- PbGeF6 in P-1: DFT (r2SCAN) formation energy -2.69 eV per atom
- KNiCrF6 in P4/nmm: DFT (PBE) density 3.49 g/cm³, energy above competing phases 38 meV/atom, cohesive energy 4.23 eV/atom
- EuTiNb2N4 in P-3m1: PBEsol, fully quasi-harmonic mean linear thermal expansion at 300 K in the full quasi-harmonic approximation by PBEsol 6.6 10⁻⁶/K
- AsCl9 in C2/c: r2SCAN+D4 magnetic moment 0.00 μB per atom
- LaRhI in P-3m1: vdW-DF-cx density 6.59 g/cm³, energy above competing phases 31 meV/atom, states at Fermi level 0.08 per eV per atom
- Fe7Co8Sb in Pm-3m: DFT (r2SCAN) magnetic moment 2.22 μB per atom
- K4Ni3O6 in C2/m: DFT (r2SCAN) largest atomic moment 0.47 μB, magnetisation 0.11 T, size of the spin polarisation at Fermi level 100 %, lead of parallel spins over the best other order 0.0 meV per magnetic atom
- KBi in P21/c: DFT (r2SCAN) magnetic moment 0.00 μB per atom
- K2Y2GeTe5 in R3m: r2SCAN+rVV10 volume 33.4 Å³ per atom
- Mg2SeBr2 in R-3m: HSE06+D3 formation energy -1.60 eV per atom
- BaHgTe in P4/nmm: DFT (PBE) formation energy -1.14 eV per atom
- M-type LuTaO4 in C2/c: r2SCANh volume 11.8 Å³ per atom; vs lab value: LuTaO4 (P2/c): volume = 11.92 Å³/atom (diffraction)
- Cs2PdBr4 in P4/mmm: optB86b-vdW volume 40.5 Å³ per atom
- BaCeO3 in Pnma, no spin: DFT (r2SCAN) calculated band gap 2.51 eV; vs lab value: BaCeO3 (Pnma): optical gap = 3.1 eV (powder, onset of absorption edge, air-annealed, optical transmission)
- Tb2Rh2CuBe in C2/m: DFT (r2SCAN) formation energy -0.60 eV per atom
- ScAg2Al in Fm-3m: DFT (PBE) volume 18.0 Å³ per atom; vs lab value: volume = 17.68 Å³/atom (diffraction)
- MoIBr2 in Cmcm: r2SCAN+U+rVV10 density 4.85 g/cm³
- WPt3 in P63/mmc: DFT (PBE) magnetic moment 0.00 μB per atom
- RbPaSe3 in R-3m: hybrid DFT (HSE06) calculated band gap 1.38 eV
- Ag2S4O13 in P1: r2SCAN+rVV10 density 3.62 g/cm³, energy above competing phases 8 meV/atom, cohesive energy 4.06 eV/atom
- ZnFe2TcO6 in R3: DFT (r2SCAN) formation energy -1.64 eV per atom
- CaYbZn2In2 in P-3m1: DFT (r2SCAN) volume 23.4 Å³ per atom
- KGdSe2 in R-3m: DFT (r2SCAN) largest atomic moment 6.99 μB, magnetisation 0.00 T, lead of parallel spins over the best other order -2 meV per magnetic atom
- Si3(NH3)Cl11N in P1: r2SCAN+D4 magnetic moment 0.00 μB per atom
- ReRuB4 in P-6m2: DFT (r2SCAN) volume 8.9 Å³ per atom
- BaThTi2O6 in P-1: r2SCAN+U formation energy -3.48 eV per atom
- Cd2MnUO6 in C2/c: r2SCAN+U formation energy -2.30 eV per atom
- Nb2BP in P63/mmc: DFT (r2SCAN) bulk modulus 213 GPa
- SrTl2 in P63/mmc: DFT (r2SCAN) density 8.71 g/cm³, energy above competing phases -47 meV/atom, cohesive energy 2.43 eV/atom, states at Fermi level 0.19 per eV per atom
- Cs2ThO3 in P63/mcm: r2SCAN+rVV10 density 6.56 g/cm³, energy above competing phases 118 meV/atom, cohesive energy 5.36 eV/atom; vs lab value: Cs2ThO3 (cubic): density = 6.349 g/cm³ (theoretical (X-ray) density)
- HgTiO3 in R-3: hybrid DFT (HSE06) calculated least direct gap 3.05 eV, calculated band gap with spin-orbit coupling 2.96 eV
- CsRbSe in R-3m: r2SCAN+rVV10 shear modulus 6 GPa, Young's modulus 15 GPa